compound; symmetry; system; functional; theoretical bandgap [eV]; observed
Cu3As; Pm-3m; -; HSE06; 1.72; -
MnScLi₂Se₄; P2/m, No. 10; -; HSE06; 0.00; -
C₃Se₈; P1̄, No. 2; P = 1.5 GPa; HSE06+D3(BJ); 1.62; -
Nb₂SrBa₃O₉; P3̄m1, No. 164; under +4.5% shear between [0001] and [112̄0]; HSE06; 4.41; -
ReMoS₂Te₂; Imm2, No. 44; (001)-plane biaxial strain: +1.6%; rSCAN; 0.00; -
BeZnSeTe; Pmm2; -2% biaxial strain in the (010) plane; HSE06; 2.09; -
Ta₂Ba₄O₉; P6₃/m, No. 176; -1.2% [11̄00] uniaxial strain; TASK; 5.48; -
W₃NbSe₅Te₃; P3m1, No. 156; -; MGGAC; 0.00; -
C6H6N2O2Te; P-1; -; HSE06+D3(BJ); 2.97; -
CaPb₂B₆O₁₂; R3̄, No. 148; (0001)-plane biaxial strain: -2.25%; LDA; 4.02; -
AlB₄N₅; I4̄, No. 82; -; PBE0; 6.03; -
WNbS₂Se₂; P3̄m1, No. 164; -; HSE03; 0.00; -
Sn₄Pt; P3₁21, No. 152; -; BEEF-vdW; 0.00; Sn4Pt (orthorhombic Sn4Pt type, Ccce): band gap = 0 eV (metallic, no gap)
InAl3Sb2As2; R3m; -2.25% biaxial strain in the (0001) plane; r2SCANh; 0.59; -
Hg₃BeS₄; P4̄3m, No. 215; -; r²SCAN; 0.72; -
CdPO2F; P21/m; -; MVS; 2.37; -
Hf2SiGeO8; I-4m2; -; r²SCAN; 5.62; -
Zn₂CuSr₂Sb₃; P6₃/mmc, No. 194; P = 0.5 GPa; r²SCAN; 0.00; -
AuAg₇Ca₂P₄; Pm, No. 6; -; HSE06; 0.00; -
Al₅PtCu₄; P4/mmm, No. 123; -; SOGGA11; 0.00; -
Zn₂HgPb₂Te₅; R3m, No. 160; -; LDA; 0.32; -
SnAg₂SrS₄; I222, No. 23; -0.8% [010] uniaxial strain; N12-SX; 1.15; -
NbSnPtS6; P3m1; at 1 GPa; HSE06; 0.00; -
Cu₆Ni; C2/m, No. 12; -0.75% [010] uniaxial strain; HSE12; 0.00; -